First-principles data

crystal; symmetry; case; method; remark; result; measured
Al3B5N8; P3m1, No. 156; at a pressure of 1 GPa; r2SCAN+D3(BJ); -; relative volume variation -2.362 %; -
cubic strontium titanate; -; under biaxial strain of +4.5% in the (001) plane; rigid-ion Morse (force field); -; volume 13 Å3/atom; unstrained SrTiO3 (Pm-3m): volume = 11.91 Å³/atom (diffraction)
HfZr5N6; Pmmm, No. 47; sheared by +1.8% between the [010] and [100] axes; PET-OMat-S (machine-learned potential); -; "E(ε) − E(0) 1.229 meV/atom; shear stress 1.817 GPa"; -
BaSr2Zr3O9; P-3m1; -; r²SCAN; without LO-TO splitting; highest Γ-point phonon frequency 820 cm⁻¹; -